Simulation summary

compound	space group	case	functional	remark	theoretical bandgap [eV]	measured
In2GaPBi2	F222, no. 22	-	DFT-HSE06	-	0.00	-
Ti2ScLaO6	R3, no. 146	-	PBEsol+DMFT	-	0.34	-
MgZrAuIn	F-43m	-	DFT-r2SCAN	-	0.00	-
hexagonal tantalum disilicide	-	-	r2SCAN+SOC	-	0.00	band gap = 0 eV (a metal, no gap)
ZnLiFrPo2	I-4m2, no. 119	(100) facet, film 9.1 angstroms in thickness	HISS	-	1.79	-
Tl2VF6	Fm-3m	-	SCAN	doubtful: the cell's symmetry or starting geometry may have kept it from a lower structure	0.00	-
Ir2LaGeSi	I4mm, no. 107	(100) facet, film 16.5 angstroms in thickness	HISS	-	0.00	-
D024 Ni3Ti	-	(0001) facet, film 18.5 angstroms in thickness	LDA (VWN)	-	0.00	-
Ge2S2SeTe	Pm	-	HSE06+D3(BJ)	-	0.00	-
BiKSTe	R3m, no. 160	(11-20) facet, film 8.6 angstroms in thickness	DFT-HSE06	-	2.36	-
Ti2ZrHfAs2	I4mm, no. 107	-	DFT-r2SCAN	-	0.00	-
AgZr2Hf	-	thin (110)-oriented layer, ~9 Å thick, outermost Zr replaced by Sc	DFT-HSE06	-	0.00	-